With HSE06@PBE, we obtain for ordered Ge0.5Si0.5O2 (No. 65) (at 4 gigapascals) a calculated minimum direct band gap of 4.855 eV.
Calculations on AsF5 (No. 87) with GW (G0W0 from PBEsol) yield a calculated minimum direct band gap of 8.266 eV.
Calculations on a sheet of AgBiPCl with r2SCAN meta-GGA yield a lowest Γ-point phonon frequency excluding acoustic modes (imaginary reported as negative) of 25.90 cm⁻¹.
Calculations on ZrTa4C5 (No. 12) (under biaxial strain of -2.4% in the (001) plane) with PET-OMat-S (machine-learned potential) yield an elastic strain energy of 26.88 meV atom⁻¹ and an average of the two in-plane principal stresses (tension taken as positive) of -16.09 GPa.
Calculations on AuBiH4 (No. 65) (at 3 gigapascals) with rev-vdW-DF2 yield a D(E) averaged from about 0.2 eV below to about 0.2 eV above E_F of 0.244 states/eV per atom.
With DFT-LDA, we obtain for Ga4Se3Te3 (C2/m) a D(E) averaged from about 0.2 eV below to about 0.2 eV above E_F of 0.310 states/eV per atom.
With HSE06@PBE, we obtain for GaB2N2P (No. 156) (at 4 gigapascals) a calculated energy band gap of 1.5 eV.
With PET-MAD-S 1.6 (machine-learned potential), we obtain for PbSnO3 (No. 38) ((010) in-plane biaxial strain of +2.25%, no out-of-plane cell relaxation) a lowest Γ-point phonon frequency excluding acoustic modes (imaginary reported as negative) of -70.67 cm⁻¹.
Calculations on ZnHfO3 (No. 161) (under +1.5% shear between [11-20] and [0001]) with optB88-vdW yield a m_e* of 0.40 m_e.
Calculations on Pd2Si (P-62m) with r2SCAN meta-GGA yield a volume of 14 Å³/atom. When it is measured, the volume is 13.94 Å³/atom (diffraction).
Calculations on cubic PbTiO3 with DFT (PBE) (remark: without LO-TO splitting) yield a highest Γ-point phonon frequency of 464 cm⁻¹. Experiment gives PbTiO3 (tetragonal perovskite, P4mm) a highest zone-centre phonon of 626.8 cm⁻¹ (ceramic, 300 K, unpolarised Raman).
With DFT (PBE), we obtain for Cu3In2AlO6 (No. 12) (+4.5% strain along [001], no Poisson relaxation) (remark: doubtful) a hole effective mass m_h* harmonically averaged over directions of 1.873 m_e and an elastic strain energy of 18.62 meV atom⁻¹.
Calculations on PdNiSi2 (No. 4) (under biaxial strain of +1% in the (010) plane) with DFT (PBE) yield a volume of 13 Å³/atom.
With DFT (PBEsol), we obtain for ZrS2 (No. 14) (under biaxial strain of +1.2% in the (001) plane) a calculated energy band gap of 0.6 eV. Experiment gives unstrained ZrS2 (1T octahedral layered, P-3m1) a band gap of 1.68 eV.
Calculations on In2GaSbAs4 (No. 82) with rev-vdW-DF2 yield a formation energy per atom of 0.0 eV atom⁻¹.
Calculations on AgCuSn (I4mm) (at 4 GPa) with r2SCAN meta-GGA yield a volume of 17 Å³/atom.
With DFT (PBEsol), we obtain for ordered Sn0.625Ge0.375 (No. 8) a calculated energy band gap of 0.0 eV.
Calculations on ordered Sc0.75Al0.25N (No. 12) with r2SCAN meta-GGA yield a m_e* of 0.31 m_e.
With DFT (PBE), we obtain for ordered In0.25Ga0.75P (No. 156) a volume of 22 Å³/atom.
With r2SCAN meta-GGA, we obtain for h-BN (remark: doubtful: it includes the strain energy of another functional's geometry) a formation energy per atom of -1.4 eV atom⁻¹. Experiment gives it a formation enthalpy of -60.2 kcal/mol (hexagonal, 298 K, fluorine combustion calorimetry).
With PBE0, we obtain for TiSe2O6 (No. 14) (under biaxial strain of +1.6% in the (001) plane) a calculated energy band gap of 4.7 eV.
Calculations on AlB3N2P2 (No. 160) with MACE-MPA-0 (machine-learned potential) yield a lowest Γ-point phonon frequency excluding acoustic modes (imaginary reported as negative) of 133.2 cm⁻¹.
With rSCAN, we obtain for TiNbSi2 (No. 25) a D(E) averaged from about 0.2 eV below to about 0.2 eV above E_F of 0.538 states/eV per atom and an average electron speed at the Fermi level of 4.853 10⁵ m/s.
With DFT (PBEsol), we obtain for Sb (P4/mmm) a crystallographic density D_x of 7.036 g cm⁻³, a mean NN distance of 3.047 Å, a length of lattice vector a of 3.071 Å, a lattice constant c of 3.047 Å and an average Sb-site bond length (6 nearest neighbors) of 3.063 Å. Experimentally, Sb (grey, R-3m) has a density of 6.69 g/cm³.
With DFT (PBE), we obtain for MoC2 (P6222) a calculated energy band gap of 0.0 eV.
With DFT (PBEsol), we obtain for LaBiAl2O6 (No. 123) a m_e* of 0.41 m_e.
With DFT (PBE), we obtain for Cs2AuCuO2 (No. 12) a m_e* of 1.25 m_e.
Calculations on Co2B (No. 140) with DFT-LDA yield a D(E) averaged from about 0.2 eV below to about 0.2 eV above E_F of 1.134 states/eV per atom, a spin polarization around the Fermi energy of -50.20 % and a largest atomic spin magnetic moment of 0.897 μB. In experiments on it, the ordered moment is 0.8 μB (tetragonal CuAl2-type, for Co).
With r2SCAN meta-GGA, we obtain for ordered Sn0.2Ge0.4Si0.4 (No. 8) (under biaxial strain of +0.5% in the (001) plane) an elastic strain energy of 0.525 meV atom⁻¹ and an average of the two in-plane principal stresses (tension taken as positive) of 0.745 GPa.
Calculations on klockmannite CuSe (No. 194) with r2SCAN meta-GGA yield a D(E) averaged from about 0.4 eV below to about 0.4 eV above E_F of 0.322 states/eV per atom.
Calculations on β-LaSc3B4O12 (No. 155) with MACE-MPA-0+D3(BJ) (machine-learned potential) yield a formation energy per atom of -3.3 eV atom⁻¹.
Calculations on CoPdNi2 (No. 25) (under biaxial strain of -1.2% in the (010) plane) with DFT (PBEsol) yield a length of lattice vector a of 2.530 Å, a unit-cell edge length b of 4.132 Å, a lattice constant c of 4.376 Å, a crystallographic density D_x of 10.26 g cm⁻³, a mean NN distance of 2.477 Å and a shortest Ni nearest-neighbour distance of 2.448 Å.